Simulation summary

Formula & Space group & Case & Theory & Remark & Theoretical band gap E$_g$ [eV] & measured \\
\hline
Ca$_2$NbO$_4$F & Pnma, No. 62 & - & HSE06 & - & 5.08 & - \\
Zn$_4$Mn$_3$Ti$_3$O$_{16}$ & R32, No. 155 & - & HSE06 & - & 3.77 & - \\
Ti$_8$SnSi$_{15}$O$_{48}$ & P1, No. 1 & - & r2SCANh & - & 4.80 & - \\
β-K2SO4-type barium orthosilicate & - & - & DD-r2SCANH with spin-orbit coupling & - & 7.95 & - \\
calcium orthovanadate & R-3m, No. 166 & - & GW (G0W0@r2SCAN) & - & 5.84 & Ca3V2O8 (R3c): optical gap 3.5 eV (fundamental absorption boundary, optical absorption) \\
TiCoGa5 & P4/mmm & - & BEEF-vdW & - & 0.00 & - \\
CaMgGeO$_4$ & Pnma, No. 62 & - & HSE06 & - & 5.56 & - \\
SrCa$_2$O$_3$ & I4/mmm, No. 139 & - & r2SCAN & - & 3.94 & - \\
PbHf$_3$N$_2$ & P6$_3$/mmc, No. 194 & - & r2SCAN & - & 0.00 & - \\
Sr$_{10}$As$_2$S$_7$ & P2$_1$/c, No. 14 & - & HSE06 & - & 1.82 & - \\
Ni$_9$Au$_2$O$_{13}$ & Cm, No. 8 & - & r2SCAN & - & 0.00 & - \\
RbNa$_2$Th$_6$Mg$_8$P$_8$N$_6$H & I4/mmm, No. 139 & - & r2SCAN & - & 1.69 & - \\
Ba$_5$Hg$_3$O & P4/nmm, No. 129 & - & HSE06 & - & 0.00 & - \\
half-Heusler ErNiSb & F-43m & - & HSE06 & 4f levels left out & 0.42 & - \\
Ni$_{12}$Si & Im-3, No. 204 & - & r2SCAN & - & 0.00 & - \\
In$_4$AlAs$_5$ & R3m, No. 160 & - & HSE06 & - & 0.68 & - \\
Cr$_3$B$_2$ & Cmmm, No. 65 & without spin polarization & r2SCAN & - & 0.00 & Cr3B2 (phase not stated): band gap 0 eV (metallic, no gap) \\
Sc16HgSr7Se32 & P1 & - & HSEsol & - & 1.76 & - \\
elpasolite Cs$_2$KCrF$_6$ & - & - & r2SCAN+U & - & 4.21 & - \\
InPO$_3$ & P2$_1$, No. 4 & - & HSE06 & - & 3.14 & - \\
Cu2HgSnTe2S2 & C2, No. 5 & - & r2SCAN+rVV10 & - & 0.00 & - \\
PbF3 & R-3 & - & HSE06+D3 & - & 3.87 & - \\
BiRhO$_3$ & R3c, No. 161 & - & HSE06 & - & 1.96 & BiRhO3 (Pnma): band gap 1.3 eV (powder, diffuse reflectance) \\
Al$_2$Ge$_5$O$_{13}$ & P-1, No. 2 & - & HSE06 & - & 4.52 & - \\
LiNbO3-type zinc metastannate & - & - & HSE06 & - & 3.20 & band gap 3.4 eV \\
cobalt blue (CoAl$_2$O$_4$) & - & - & r2SCANh & - & 4.07 & CoAl2O4 (Fd-3m): band gap 3.9 eV (powder, nanostructure, diffuse reflectance) \\
Th2CAs & I-42d & - & r2SCAN+rVV10 & - & 0.00 & - \\
TiPd$_2$CuIn$_2$ & P-3m1, No. 164 & - & HSE06 & - & 0.00 & - \\
LaNiRhGa2 & P4/nmm & - & r2SCAN & - & 0.00 & - \\
Ac$_3$AlTe$_6$ & Cmc2$_1$, No. 36 & - & HSE06 & - & 2.11 & - \\
B14As3P11 & R3m & - & HSE06 with spin-orbit coupling & - & 1.23 & - \\
bismuth tantalate & P2/c, No. 13 & - & r2SCAN & - & 3.13 & BiTaO4 (P-1): band gap 3.06 eV (powder, UV-vis diffuse reflectance) \\